Calculated properties

InGa2Sb3 (I-4m2), at 3 GPa
functional: r2SCAN meta-GGA
volume: 29.3 Å³/atom

ZrTe4 (P4/mcc)
functional: PET-OMAD-S (machine-learned potential)
volume: 30.7 Å³/atom

TaRuCu2 (I4/mmm)
functional: r2SCAN meta-GGA
resistivity from phonons at 300 K (in the basal plane): 17.08 μΩ cm
resistivity from phonons at 300 K (along c): 28.27 μΩ cm
electron-phonon coupling constant λ: 0.369
electrons' mean free path at 300 K: 8.592 nm

ScCu2Ga3 (P6/mmm)
functional: MS-B86bl
volume: 15.6 Å³/atom

La3SnO (Pm-3m), ε_biax = +1.6% in the (001) plane, all other strains zero
functional: r2SCAN meta-GGA
mean distance to the nearest neighbour: 2.762 Å
shortest distance from La to its first shell of neighbours: 2.530 Å
longest distance from La to its first shell of neighbours: 2.571 Å

YPt4In (F-43m)
functional: HSE06 hybrid DFT
Poisson's ratio (Hill average): 0.344
longitudinal speed of sound in a polycrystal: 4.169 km/s
transverse speed of sound in a polycrystal: 2.033 km/s
elastic Debye temperature: 259.0 K

Ca2PtZn (Amm2)
functional: r2SCAN meta-GGA
electron-phonon coupling constant λ: 0.261
electrons' mean free path at 300 K: 10.48 nm

PbGe5C2 (Pmm2)
functional: PET-OMAD-S (machine-learned potential)
elastic Debye temperature: 339.3 K

NaAlSiSe4 (I-4)
functional: r2SCAN+D3(BJ)+SOC
volume: 25.5 Å³/atom

SrMg2S3 (P-3m1), at the lattice parameters of CaMg2S3
functional: DD-PBE0
calculated smallest direct gap: 4.276 eV

LaAgMg3In2 (P-4m2)
functional: WC
formation energy: -0.25 eV/atom

rutile GeO2 (P42/mnm)
functional: MACE-MPA-0 (machine-learned potential)
formation energy: -1.78 eV/atom
lab value: formation enthalpy = -580.1 kJ/mol, or -2.004 eV/atom (298.15 K)

TiCu2Pd (P4/mmm)
functional: HSE06 hybrid DFT
density of states within about 0.4 eV of the Fermi level: 0.435 states/eV per atom
spin polarisation near the Fermi level: 28.23 %
largest spin moment on one atom: 1.259 μB

Na3TeF (Pm-3m), -0.8% equibiaxial strain in (001)
functional: HSE12+SOC
remark: without LO-TO splitting
highest zone-center phonon: 246 cm-1

ordered Sr0.5Ca0.5S3 (P-4)
functional: DFT (PBEsol)
electron effective mass: 0.51 m_e

IrAgCu2 (P2/m)
functional: PET-OMat-S (machine-learned potential)
shear modulus (Hill average): 53.03 GPa
Young's modulus (Hill average): 143.8 GPa
Poisson's ratio (Hill average): 0.356
longitudinal speed of sound in a polycrystal: 4.336 km/s
transverse speed of sound in a polycrystal: 2.053 km/s
elastic Debye temperature: 284.7 K

scheelite-type ZrGeO4, -1.6% equibiaxial strain in (100)
functional: r2SCAN meta-GGA
remark: without LO-TO splitting
highest zone-center phonon: 811 cm-1
lab value: unstrained ZrGeO4 (I41/a): highest zone-centre phonon = 802 cm⁻¹ (powder, Raman spectroscopy)

PtSi4C4Sn (P3m1), +1% equibiaxial strain in (11-20)
functional: HSE06 hybrid DFT
volume: 12.8 Å³/atom

K2Na2GeO4 (C2/m), at the lattice parameters of K2Na2SnO4
functional: DD-r2SCANH
calculated smallest direct gap: 3.406 eV

CoPdNi2N (P4/mmm)
functional: PBEsol+SOC
remark: not the ground state
density of states within about 0.4 eV of the Fermi level: 1.387 states/eV per atom
largest spin moment on one atom: 1.384 μB
largest orbital moment on one atom, in size: 0.122 μB

CuPtF6 (R-3)
functional: DFT (PBEsol)
lowest optical phonon at the zone centre (negative if imaginary): 121.0 cm⁻¹

VSnO4 (I41md)
functional: GAM
volume: 11.5 Å³/atom

Nb4Ni (Fmmm), at 12 GPa
functional: r2SCAN meta-GGA
volume: 15.5 Å³/atom

Mg2Zn2STe2Se (Pm)
functional: r2SCAN meta-GGA
mean distance from the Mg site to its 4 nearest neighbours: 2.646 Å